- VPtS3Te [P3m1]: rVV10 atomic volume 21.4 A^3/atom
- PtS [P42/mmc], -1.5% uniaxial strain along [100]: WC atomic volume 18.3 A^3/atom [expt.: unstrained PtS (P42/mmc): volume 18.36 Å³/atom (diffraction)]
- NbAuLi [Cmme], at 3 GPa: SG4 atomic volume 15.6 A^3/atom
- Mg2In2Se3Te2 [P-3m1]: PET-OMAD-S+D3(BJ) (machine-learned potential) atomic volume 26.4 A^3/atom
- MAX-phase V2GaN: GGA-PBEsol atomic volume 11.4 A^3/atom
- WAl5 [R32]: EAM (force field) (remark: doubtful: it relaxed to a cell whose proportions differ from the given one's by over 8%) atomic volume 17.0 A^3/atom
- Y2Ge [R-3m]: LDA atomic volume 27.9 A^3/atom
- Nb4ZnC2S [P-6m2]: SG4 atomic volume 13.7 A^3/atom